Simulation summary

| crystal | space group | system | method | average volume per atom [Å^3/atom] | measured |
|---|---|---|---|---|---|
| ordered Mg0.5Zn0.5Hf2In3 | C2/m | - | DFT-PBEsol | 20.4 | - |
| mercuric telluride (HgTe) | F-43m | at 1 GPa | WC | 34.1 | HgTe (F-43m) at ambient pressure: volume = 33.85 Å³/atom (diffraction) |
| tetradymite-type Bi2Se2Te | - | - | DFT (LDA) | 29.0 | volume = 29.43 Å³/atom (diffraction) |
| AlB2N3 | Cm | uniaxial [100] strain of -1% | rev-vdW-DF2 | 8.6 | - |
| Sr2Ru4Si3Ge | Amm2 | at 10 GPa | DFT (LDA) | 16.3 | - |
| As2HfNbSi2 | P4mm | - | PET-OMat-S (machine-learned potential) | 17.2 | - |
| As4HfZr2 | I-42d | - | mBEEF | 18.8 | - |
| Pd7Tl | I4/mmm | - | DFT-r2SCAN | 15.7 | - |
| Cl2H2O2PbSr | Cm | - | MACE-MPA-0+D3(BJ) (machine-learned potential) | 17.8 | - |
| Y3HfCu2 | P4/mmm | - | optPBE-vdW | 22.9 | - |
| AlAsBSb | Pmm2 | - | DFT-PBEsol | 20.5 | - |
| AlHfIrMg | F-43m | - | SCAN | 16.2 | - |